{"compound": "orthorhombic CdH3Zr", "space_group": "Cmcm", "method": "SevenNet-l3i5 (machine-learned potential)", "formation energy [eV per atom]": -0.1}
{"compound": "trigonal Al4BInN6", "space_group": "P3m1", "method": "DFT-LDA", "hole mass (harmonic mean over directions) [m_e]": 0.743}
{"compound": "cubic perovskite O3SnSr", "lab value": "O3SnSr (orthorhombic, Pnma): density = 6.56 g/cm³ (powder, X-ray density)", "method": "DFT (PBEsol)", "density [g/cm³]": 6.311, "mean distance to the nearest neighbour [Å]": 2.198, "lattice constant a [Å]": 4.060, "mean distance from the Sn site to its 6 nearest neighbours [Å]": 2.030}
{"compound": "mu-Fe6Ta7", "system": "(0001) biaxial strain, ε∥ = +1.6%, ε⊥ = 0", "method": "DFT (PBEsol)", "remark": "doubtful", "energy relative to the unstrained cell [meV/atom]": 12.25}
{"compound": "Cs2YAgCl6", "space_group": "Fm-3m", "lab value": "a = 10.698 Å (cubic elpasolite (K2NaAlF6 type))", "method": "DFT (PBEsol)", "density [g/cm³]": 3.799, "mean distance to the nearest neighbour [Å]": 2.839, "lattice constant a [Å]": 10.57, "mean distance from the Y site to its 6 nearest neighbours [Å]": 2.606}
{"compound": "trigonal As2Cd3I2Mn", "space_group": "P3m1", "system": "in the ferromagnetic phase", "method": "DFT (PBEsol)", "formation energy [eV per atom]": -0.1}
{"compound": "Cu2GeSe3", "space_group": "Cm", "method": "DFT (PBEsol)", "density of states within about 0.4 eV of the Fermi level [states/eV per atom]": 0.401, "energy relative to the Imm2 order [meV/atom]": 53.40}
{"compound": "monoclinic As3Sb", "space_group": "Pm", "system": "at 0.5 GPa", "method": "DFT-LDA", "lowest optical phonon at the zone centre (negative if imaginary) [cm⁻¹]": 64.80}
{"compound": "maricite NaMnPO4", "space_group": "Pnma", "system": "-1% biaxial strain in the (100) plane", "method": "DFT (PBEsol)", "remark": "not the ground state; doubtful", "hole mass (harmonic mean over directions) [m_e]": 5.119}
{"compound": "rhombohedral GeN8Sn5", "space_group": "R-3m", "method": "PET-OMat-S (machine-learned potential)", "formation energy [eV per atom]": 0.2}
{"compound": "orthorhombic Nb3O8V", "space_group": "Cmmm", "system": "uniaxial strain ∥ [001]: +2.4%, transverse dimensions constant", "method": "DFT (PBEsol)", "magnetic moment [μB per atom]": 0.3}
{"compound": "MnSiN2", "space_group": "Cm", "system": "-1.5% uniaxial strain along [001]", "method": "DFT (PBE)", "largest spin moment on one atom [μB]": 2.385}
{"compound": "WMoS2Se2", "space_group": "P-6m2", "system": "+3% biaxial strain in the (0001) plane, other dimensions held", "method": "GFN1-xTB (tight binding)", "remark": "doubtful: it relaxed to a cell whose proportions differ from the given one's by over 8%", "energy relative to the unstrained cell [meV/atom]": 19.06, "mean in-plane stress, positive in tension [GPa]": 5.312}
{"compound": "alpha-quartz SiO2", "space_group": "P3221", "lab value": "formation enthalpy = -910.94 kJ/mol, or -3.1471 eV/atom (alpha, 298 K)", "method": "MS2", "remark": "doubtful: it includes the strain energy of another functional's geometry", "formation energy [eV per atom]": -2.9}
{"compound": "rhombohedral FeNi", "space_group": "R-3m", "system": "uniaxial strain ε = -1% along [0001]", "lab value": "unstrained Fe0.5Ni0.5 (alloy, Fm-3m): ordered moment = 2.6 μB (for Fe, neutron diffraction and magnetometry)", "method": "DFT (PBEsol)", "density of states within about 0.2 eV of the Fermi level [states/eV per atom]": 0.903, "mean Fermi velocity [10⁵ m/s]": 3.494, "spin polarisation near the Fermi level [%]": -48.77, "largest spin moment on one atom [μB]": 2.423, "energy relative to the unstrained cell [meV/atom]": 1.446, "uniaxial stress, positive in tension [GPa]": -3.827}
{"compound": "cubic perovskite NbO3Sr", "space_group": "Pm-3m", "system": "uniaxial strain ∥ [110]: -1.5%, transverse dimensions constant", "method": "DFT (PBE)", "energy relative to the unstrained cell [meV/atom]": 2.554, "uniaxial stress, positive in tension [GPa]": -4.199}
{"compound": "orthorhombic N3NaSi2", "space_group": "Cmc21", "method": "GW (G0W0@PBE)", "computed smallest direct gap [eV]": 6.136}
{"compound": "monoclinic Mn2STe", "space_group": "P21/m", "method": "DFT (PBE)", "largest spin moment on one atom [μB]": 4.063}
{"compound": "monoclinic Mo5N6Zr", "space_group": "C2/m", "system": "under biaxial strain of +2% in the (010) plane", "method": "DFT (PBE)", "density of states within about 0.4 eV of the Fermi level [states/eV per atom]": 0.422}
{"compound": "hexagonal Na3Sb", "system": "under biaxial strain of +1.6% in the (0001) plane", "lab value": "unstrained Na3Sb (P63/mmc): volume = 29.48 Å³/atom (diffraction)", "method": "RPBE", "volume [Å³ per atom]": 32}
{"compound": "monoclinic As7In8P", "space_group": "Pm", "method": "PET-OMAD-S (machine-learned potential)", "remark": "without LO-TO splitting", "highest zone-center phonon [cm⁻¹]": 304}
{"compound": "orthorhombic NbS5V", "space_group": "Pmn21", "method": "PBE+U", "remark": "doubtful", "hole mass (harmonic mean over directions) [m_e]": 0.890}
{"compound": "tetragonal Cr2OSe", "space_group": "P-4m2", "system": "spin-unpolarized", "method": "DFT (PBE)", "density of states within about 0.4 eV of the Fermi level [states/eV per atom]": 1.224}
{"compound": "tetragonal Hf2NiRu", "space_group": "P4/mmm", "method": "DFT (PBEsol)", "lattice constant a [Å]": 3.169, "lattice constant c [Å]": 6.379, "density [g/cm³]": 13.40, "mean distance to the nearest neighbour [Å]": 2.743, "shortest distance from Ru to its first shell of neighbours [Å]": 2.765, "longest distance from Ru to its first shell of neighbours [Å]": 2.765}
{"compound": "cubic diamond (C)", "lab value": "band gap = 5.3 eV (diamond, 0 K)", "method": "r2SCAN meta-GGA", "computed band gap [eV]": 4.3}
{"compound": "tetragonal Co2Fe2Ni", "space_group": "I4mm", "method": "DFT-LDA", "remark": "doubtful", "magnetic moment [μB per atom]": 0.5}
{"compound": "Ga2TeSe", "space_group": "P3m1", "method": "r²SCAN+D3(BJ)", "volume [Å³ per atom]": 27}
{"compound": "tetragonal AlLaSi", "space_group": "I41md", "method": "MACE-MPA-0 (machine-learned potential)", "volume [Å³ per atom]": 23}
{"compound": "CuAu-I ordered InGaAs2", "space_group": "P-4m2", "lab value": "Ga0.5In0.5As (alloy, F-43m): band gap = 0.75 eV", "method": "HSEsol", "computed smallest direct gap [eV]": 0.278}
{"compound": "Ge3Si5", "space_group": "Amm2", "system": "+1.5% biaxial strain in the (001) plane", "method": "r2SCAN meta-GGA", "lattice constant a [Å]": 3.963, "lattice constant b [Å]": 7.919, "lattice constant c [Å]": 10.90, "density [g/cm³]": 3.477, "mean distance to the nearest neighbour [Å]": 2.392, "shortest distance from Ge to its first shell of neighbours [Å]": 2.403}
{"compound": "CsCl-type AlRu", "system": "uniaxial strain ε = +2.4% along [110]", "lab value": "unstrained AlRu (Pm-3m): volume = 13.39 Å³/atom (diffraction)", "method": "DFT (PBE)", "volume [Å³ per atom]": 14}
{"compound": "tetragonal O6SnSr2Ti", "space_group": "P4/mmm", "method": "HSEsol", "computed band gap [eV]": 4.4}